{"formula": "VNBr", "case": "free-standing 2D crystal, on the lattice of NbNBr", "xc": "PBE", "remark": "doubtful", "work function [eV]": 5.0}
{"formula": "PZT 50/50 (Pb2ZrTiO6)", "sg": "Amm2", "case": "-1% uniaxial strain along [010]", "xc": "LDA", "hole eff. mass (directional harmonic avg.) [m_e]": 0.557}
{"formula": "wurtzite silicon carbide", "case": "-1% uniaxial strain along [1-100]", "xc": "LDA", "E_strained − E_unstrained [meV/atom]": 1.591, "σ (uniaxial, tension positive) [GPa]": -4.941}
{"formula": "ScGaAl2O6", "sg": "R3", "xc": "r2SCAN", "cell volume per atom [A^3/atom]": 9}
{"formula": "MnFeAl2", "sg": "P4/mmm", "case": "-1% uniaxial strain along [100]", "xc": "PBE", "total magnetic moment per atom [Bohr magnetons per atom]": 0.6, "lab value": "unstrained MnFeAl2 (alloy, Pm-3m): saturation moment per atom 0.44 μB (2 K, SQUID)"}
{"formula": "NbWTe4", "sg": "Cm", "xc": "LDA", "DOS within ~0.2 eV of E_F [states/eV per atom]": 0.550}
{"formula": "manganese tetraboride (MnB4)", "sg": "Immm", "case": "spins alternating (001) planes", "xc": "LDA", "maximum site-projected spin moment [μB]": 0.546}
{"formula": "Si3C2Ge", "sg": "P3m1", "case": "at 15 GPa", "xc": "r2SCAN", "calculated band gap [eV]": 0.0}